| compound | space group | system | theory | remark | result | experimental value |
|---|---|---|---|---|---|---|
| orthorhombic cesium sulfate | - | - | r2SCAN0 | without LO-TO splitting | highest-frequency Γ mode without LO–TO splitting 1188 cm^-1 | - |
| monoclinic chromium(II) sulfide | - | - | r2SCANh | - | volume 17.2 Å³/atom | CrS (P63/mmc): volume 14.81 Å³/atom (diffraction) |
| orthorhombic GeS | Pnma | on the r2SCAN+rVV10 structure | B3LYP | - | calculated band gap Eg 2.24 eV | band gap 1.69 eV (orthorhombic layered alpha-GeS, 0 K, optical absorption) |
| half-Heusler TiCoSb | F-43m | - | r2SCAN0 | - | volume 17.5 Å³/atom | - |
| Na₂Ti₃O₇ (sodium trititanate) | P2₁/m, no. 11 | - | RPBE | - | volume 12.8 Å³/atom | volume 12.16 Å³/atom (diffraction) |
| alpha-titanium | P6₃/mmc, no. 194 | - | PBE0 | - | rigidity modulus μ of the isotropic aggregate 84.8 GPa; E (polycrystalline average) 209 GPa; ν_iso 0.232; elastic modulus C11 242 GPa; elastic modulus C12 76.5 GPa; elastic modulus C13 69.5 GPa | shear modulus 44.8 GPa (polycrystal, 298 K), Young's modulus 115.7 GPa (isotropic), Poisson's ratio 0.32 (α hcp), C11 162 GPa (hexagonal, single crystal, 298 K), C12 90 GPa (experimental value quoted from Landolt-Börnstein), C13 69 GPa (hcp) |
| TiAu₂ | I4/mmm, no. 139 | - | r2SCANh | - | Ti spin magnetic moment ms 0.76 μB | - |
| Co₂B (dicobalt boride) | I4/mcm, no. 140 | - | vdW-DF-cx | - | a-axis lattice constant 4.918 Å; c-axis length 4.205 Å | a = 5.006, c = 4.212 Å (tetragonal) |
| CdSb | Pbca | - | BLYP | - | formation energy from the elements -0.08 eV atom⁻¹ | formation enthalpy -14.4 kJ/mol (298 K) |
| Cs2AgBiBr6 | Fm-3m | - | r2SCAN0 | - | calculated band gap Eg 3.07 eV | band gap 1.95 eV (double perovskite, diffuse reflectance) |
| CaC2-type barium peroxide | - | - | HSEsol | - | a-axis lattice constant 3.763 Å; c-axis length 6.739 Å | a = 3.816, c = 6.851 Å (C11, tetragonal) |
| KB₃O₅ (potassium triborate) | P2₁/c, no. 14 | - | revTPSS | - | formation energy from the elements -2.41 eV atom⁻¹ | K2B6O10 (phase not stated): formation enthalpy -1107.4 kcal/mol, or -2.6679 eV/atom (polycrystal, 298 K, solution calorimetry) |
| hcp Co | P63/mmc | - | B3LYP | - | Co spin magnetic moment ms 1.98 μB | ordered moment 1.71 μB (powder, for Co) |
| paraelectric antimony sulfoiodide | - | - | r2SCANh | - | volume 31.8 Å³/atom | volume 29.49 Å³/atom (diffraction) |
| KEuSiS₄ | P2₁, no. 4 | - | rev-vdW-DF2 | - | a-axis lattice constant 6.522 Å; b 6.522 Å; c-axis length 8.595 Å; β 108.04 ° | - |
| scheelite-type europium(II) tungstate | - | - | r2SCAN+D4 | - | Eu spin magnetic moment ms 6.65 μB; W spin magnetic moment ms 0.07 μB | - |